Calculations on Y3Zn4Si4 in Immm with anisotropic Eliashberg theory in r2SCAN yield a superconducting transition temperature from anisotropic Eliashberg theory in r2SCAN, including any correction for spin-orbit coupling of 0.0 K.

With r²SCAN, we obtain for the (20-23) surface of Sc2Fe3Si in P63/mmc a surface energy σ of 2.10 J/m2.

With r²SCAN, we obtain for the (001) surface of RhSb2 in P21/c an electron work function of 4.63 eV.

With HSE06+D3, we obtain for Ba$_{2}$BiNbO$_{6}$ in R$\bar{3}$ a calculated smallest direct gap of 3.10 eV, a ρ of 7.33 g cm⁻³ and a decomposition energy (negative if stable) of 22 meV per atom. As measured, Ba2BiNbO6 (double perovskite, R-3) has a smallest direct gap of 3.24 eV (film, UV-vis transmission and reflection).

With r²SCAN, we obtain for Be$_{2}$InSbN$_{4}$ in Pmn2$_{1}$ a lattice thermal conductivity along the most conductive direction at 300 K (BTE, r2SCAN) of 13.36 W/m·K.

Calculations on AuTl$_{2}$Bi in Cmcm with r2SCAN+rVV10 yield a bulk modulus B of 42 GPa.

Calculations on Sr$_{2}$Nb$_{2}$O$_{7}$ in Cmc2$_{1}$ with HSE06 yield a static relative permittivity of 54.7. As measured, it has a static permittivity of 42 (at 100 kHz).

Calculations on CuGa$_{2}$AsTe$_{2}$ in I$\bar{4}$m2 (temperature: 300, bands: hse06, carriers: holes, doping: 19) with strained cells' stresses (r2SCAN+rVV10) yield a longitudinal elastic stiffness given to AMSET of 106 GPa.

With r2SCAN+rVV10, we obtain for AgZnGaTe$_{3}$ in P$\bar{4}$ a net magnetization of 0.00 μB per atom.

With Eliashberg theory (on r2SCAN's linear response, with PBEsol's spin-orbit correction), we obtain for Ta$_{4}$GaC$_{2}$ in Cmcm a linear specific heat coefficient γ$_{el}$ (r2SCAN, incl. any SOC correction) of 6.76 mJ/(mol K²), a superconducting transition temperature from anisotropic Eliashberg theory in r2SCAN, including any correction for spin-orbit coupling of 0.2 K, an electron-phonon coupling constant of 0.37, a superconducting critical temperature T$_{c}$ from the isotropic Eliashberg equations of 0.2 K, a defect-free London length λ$_{L}$ calculated with r2SCAN, including the spin-orbit correction if any of 76 nm and a ξ$_{0}$ (clean limit, r2SCAN + any SOC correction) of 2602 nm.

Calculations on Ag2BeGeS4 in I-42m with r2SCAN+rVV10 yield a calculated smallest direct gap of 1.13 eV.

Calculations on layered perovskite K$_{2}$SrTa$_{2}$O$_{7}$ with HSE06 yield a calculated band gap of 3.63 eV. When it is measured, the optical gap is 3.8 eV (roughly, at an unstated temperature, by diffuse reflectance, on a powder).